Simulation summary

tetragonal ordered Ge0.75Sn0.25 [P-4m2] was studied in SevenNet-0 (machine-learned potential) (remark: without LO-TO splitting), where its highest phonon wavenumber at q = 0 (without LO–TO splitting) equals 198 cm^-1. Within PBE, tetragonal HfTi2MoN4 [P4/mmm] is found to have an electronic density of states near the Fermi level (within about 0.2 eV) of 0.494 states/eV per atom. Within PBEsol, trigonal Si3As4 [P31c] is found to have a ρ_calc of 4.017 g cm⁻³, an average distance from each atom to its closest neighbor of 2.371 angstrom, a length of lattice vector a of 10.05 angstrom, a lattice constant c of 7.263 angstrom and a mean bond length between the As site and its 3 nearest neighbours of 2.393 angstrom. orthorhombic Ca2ScTaO6 [Pmm2] was studied in PBE, where its volume per atom equals 13.5 Å3/atom. Within PBE+D3, Zn2SSe [R3m] (remark: doubtful) is found to have a total-energy difference E − E_P3m1 of -17.37 meV atom⁻¹. Within PBEsol, monoclinic ordered Mg0.125Zn0.875O [Cm] is found to have an average electron effective mass of 0.17 mₑ. Within PBEsol, trigonal NbMoN2 [P-3m1] (at the lattice parameters of WMoN2) is found to have an average distance from each atom to its closest neighbor of 2.158 angstrom and a mean bond length between the Nb site and its 6 nearest neighbours of 2.188 angstrom. tetragonal Ag2MnGeSe4 [I-42m] was studied in PBE (remark: not the ground state), where its max. atomic spin moment m_s equals 4.617 μB. tetragonal Ga3AsSb2 [I-4m2] ((001)-plane biaxial strain: -1.5%) was studied in LAK, where its volume per atom equals 27.8 Å3/atom. Within PET-OMat-S+D3(BJ) (machine-learned potential), zinc blende indium antimonide [F-43m] is found to have a volume per atom of 35.2 Å3/atom. Experiment gives InSb (F-43m) a volume of 34.12 Å³/atom (diffraction). Within PBEsol, trigonal Cs5RbBr6 [P-3m1] is found to have a bulk modulus K of 13 GPa. Within PBE, monoclinic Au3Cu5Sn8 [Pm] (remark: doubtful: it includes the strain energy of another functional's geometry) is found to have an E_form of -0.04 eV/atom. Within B3LYP, trigonal ordered CuGa0.5Al0.5O2 [P-3m1] is found to have a computed minimum direct energy gap of 4.357 eV. Within PW91, rock salt silver bromide ((111)-plane biaxial strain: +1%) is found to have an average electron effective mass of 0.20 mₑ. In the lab, unstrained AgBr (Fm-3m) shows an electron mass of 0.29 m_e. Within PBEsol, monoclinic ordered CsCl0.5Br0.5 [C2/m] ((001)-plane biaxial strain: +1.6%) is found to have a volume per atom of 44.4 Å3/atom. iron phosphate-II (collinear AFM, moments changing sign from one (001) plane to the next) was studied in HSE06, where its computed minimum direct energy gap equals 3.269 eV and its max. atomic spin moment m_s equals 4.273 μB. Experiment gives FePO4 (Pnma) an ordered moment of 4.15 μB (for Fe, at 2 K, by neutron diffraction, on a powder). A freestanding sheet of IrMoS4 was studied in LDA, where its magnetization M equals 0.00 μB per atom. Within TPSS, a freestanding sheet of CoIrCl6 (+2.25% equibiaxial in-plane strain) is found to have a VBM depth below vacuum of 6.51 eV. Within LDA+U, CuIn2SnO6 [P-6m2] is found to have an electronic density of states near the Fermi level (within about 0.2 eV) of 0.132 states/eV per atom and a max. atomic spin moment m_s of 0.687 μB. hexagonal ordered InSe0.5S0.5 [P-6m2] ((0001)-plane biaxial strain: +2%) was studied in PBE+D3(BJ), where its computed band-gap energy equals 0.18 eV. trigonal ordered W0.5Mo0.5SSe [P3m1] ((0001)-plane biaxial strain: -1.5%) was studied in GW (G0W0 from PBE), where its computed band-gap energy equals 1.19 eV. As measured, W0.5Mo0.5SSe (alloy, P63/mmc) has an optical gap of 1.74 eV (nanostructure, UV-Vis absorbance). Within SevenNet-l3i5 (machine-learned potential), trigonal SnSi2CGe2 [P3m1] (at a pressure of 5 GPa) (remark: doubtful: it relaxed to a cell whose proportions differ from the given one's by over 8%) is found to have a volume per atom of 18.4 Å3/atom. cubic Cu4Ti3Al [Im-3m] was studied in LDA, where its electronic density of states near the Fermi level (within about 0.2 eV) equals 0.899 states/eV per atom. TiTa [P-3m1] was studied in SCAN, where its electronic density of states near the Fermi level (within about 0.2 eV) equals 1.294 states/eV per atom and its ⟨v_F⟩ equals 3.135 10⁵ m/s. Within PBE, tetragonal ordered Hf0.25Zr0.75N [P4/mmm] (+2.4% (001) biaxial strain, out-of-plane dimension fixed) (remark: doubtful) is found to have a strain energy of 24.43 meV atom⁻¹. rutile SnO2 [P42/mnm] was studied in PBE (remark: doubtful), where its ρ_calc equals 6.598 g cm⁻³. In the lab, SnO2 (P42/mnm) shows a density of 7 g/cm³ (288 to 298 K). HgMnTe2 [P-3m1] was studied in PBEsol, where its electronic density of states near the Fermi level (within about 0.2 eV) equals 0.514 states/eV per atom, its ⟨v_F⟩ equals 3.664 10⁵ m/s and its max. atomic spin moment m_s equals 2.686 μB. Ru3Ir [Pmm2] was studied in PET-OMAD-S (machine-learned potential), where its E_form equals -0.03 eV/atom. Within r2SCAN, Lu4Ag2LiCuS8 [Cm] is found to have a computed band-gap energy of 2.15 eV. Within r2SCAN, cubic Ag2NiSn [F-43m] (at the lattice parameters of Cu2NiSn) is found to have a magnetization M of 0.00 μB per atom. Within PET-OMat-S (machine-learned potential), orthorhombic TiNbCu4 [Amm2] ((001)-plane biaxial strain: +1%) is found to have a volume per atom of 13.9 Å3/atom. AuAg2CuIn [R3m] was studied in LDA (remark: doubtful: it includes the strain energy of another functional's geometry), where its E_form equals 0.12 eV/atom.